rammelsbergite (NiAs2) | DFT-r2SCAN | formation enthalpy: -0.28 eV per atom
orthorhombic HfSb (hafnium antimonide) in Cmcm | vdW-DF-cx | cell volume per atom: 22.4 Å³ per atom
Ruddlesden-Popper Ba2SnO4 in I4/mmm | DFT-r2SCAN | largest principal value of the r2SCAN BTE lattice thermal conductivity tensor at room temperature: 6.66 W/m·K
Na3Cu2FeO6 in C2/m | DFT-HSE06 | Λ at κ_cum/κL = 0.5 (HSE06 phonon BTE, 300 K): 25.6 nm | fractional four-phonon scattering rate Γ4/Γ_tot of heat-carrying phonons at room temperature from the HSE06 Boltzmann transport equation (BTE): 5.9 % | ratio of polycrystalline to single-crystal lattice thermal conductivity for 50 nm grains at room temperature in HSE06: 61.8 %
trigonal V2Mn3Ga intermetallic in P-3m1 | DFT-r2SCAN | magnetic moment per atom: 0.73 μB per atom
Au3Tl2Te2 in I213 | r²SCAN+rVV10 | magnetic moment per atom: 0.00 μB per atom
Zr5BSb3 in P63/mcm | DFT-r2SCAN | calculated bandgap energy: 0.00 eV
monoclinic Cu2 Hg1 S1 Se3 Sn1 in Cm, temperature: 300 | Boltzmann equation in the hybrid HSE06 (remark: k-mesh untested) | mean phonon thermal conductivity at room temperature from Boltzmann transport with the HSE06 hybrid functional: 2.11 W/m·K | smallest principal value of the HSE06 BTE lattice thermal conductivity tensor at room temperature: 1.88 W/m·K | highest-to-lowest directional ratio of lattice thermal conductivity κl at room temperature obtained by solving the BTE with HSE06: 1.22
orthorhombic PbZrO4 (lead zirconium oxide) in Cmmm | DFT-HSE06 | calculated bandgap energy: 2.52 eV
Mg5SeS4 in I4/mmm, gap: own, wavelength: 2000, height: 400 | MPB, on r²SCAN | smallest distance between the centers of two waveguides for 2000 nm light: 2342 nm
Fe2Ni7 in P-31m | DFT-r2SCAN | shear modulus: 90 GPa | elastic modulus: 236 GPa
monoclinic S2 Sc2 Se1 in C2/m | DFT-r2SCAN | magnetic moment per atom: 0.00 μB per atom
triclinic ordered GeSe0.25S0.75 in P-1 | r²SCAN+rVV10 | volumetric mass density: 4.44 g cm⁻³ | E_compound − E_competing phases: 27 meV/atom | crystal binding energy relative to isolated atoms: 3.78 eV per atom
tetragonal Sr8Bi5I (strontium bismuth iodide) in I-4 | r²SCAN+rVV10 | magnetic moment per atom: 0.00 μB per atom
tetragonal Ag2 Be1 Si1 Te4 in I-42m | r²SCANh | calculated direct gap Eg^dir: 1.02 eV | calculated Eg (with SOC): 0.72 eV | volumetric mass density: 5.63 g cm⁻³ | E_compound − E_competing phases: 62 meV/atom
Zn5SeS4 in I-4, temperature: 900, bands: hse06, carriers: electrons, doping: 19 | derived from AMSET without the carriers' screening of phonons (r²SCAN's bands fitted to HSE06's, with spin-orbit coupling), and from the phonons' Boltzmann equation (r²SCAN) | dimensionless figure of merit at 900 K, optimised over electron concentration, with the phonon thermal conductivity scaled from 300 K: 0.065
triclinic Y4Zr3O12 (yttrium zirconium oxide) in P-1 | r²SCAN with the gap of HSE06, with independent particles | max. principal RI (λ = 450 nm): 2.06
orthorhombic Sc2Si3 (scandium silicide) in Fdd2 | r²SCAN with the coupling to phonons | linear specific heat coefficient γel (r2SCAN, incl. any SOC correction): 5.14 mJ/(mol K²)
KInSe2 in I-42d | DFT-r2SCAN | cell volume per atom: 32.8 Å³ per atom; vs experimental value: KInSe2 (C2/c): volume 31.17 Å³/atom (diffraction)
Sr2OTe in P4/nmm | r²SCAN+rVV10 | magnetic moment per atom: 0.00 μB per atom
tetragonal I1 O1 Tm1 in P4/nmm | r²SCAN+D4 | volumetric mass density: 7.50 g cm⁻³ | E_compound − E_competing phases: -110 meV/atom
orthorhombic SmPtGe (samarium platinum germanide) in Pnma, (201) facet | DFT-r2SCAN | surface energy per unit area: 1.28 J m⁻²
cubic ordered Hf0.75Ti0.25C in Pm-3m | DFT-r2SCAN | second-highest principal plasma energy divided by the highest: 1 | planar-surface αs: 50 % | T_vis (daylight, 10 nm thick film): 30 % | −ε1/ε2 at 633 nm: 0.00 | optical reflectance for 633 nm light: 45 % | difference in %R between polarizations (λ = 633 nm): 0 points
orthorhombic Ti4GaN2 (titanium gallium nitride) in Cmcm | DFT-r2SCAN | volumetric mass density: 5.56 g cm⁻³ | E_compound − E_competing phases: 31 meV/atom | crystal binding energy relative to isolated atoms: 5.82 eV per atom | Fermi-level density of states: 0.43 per eV per atom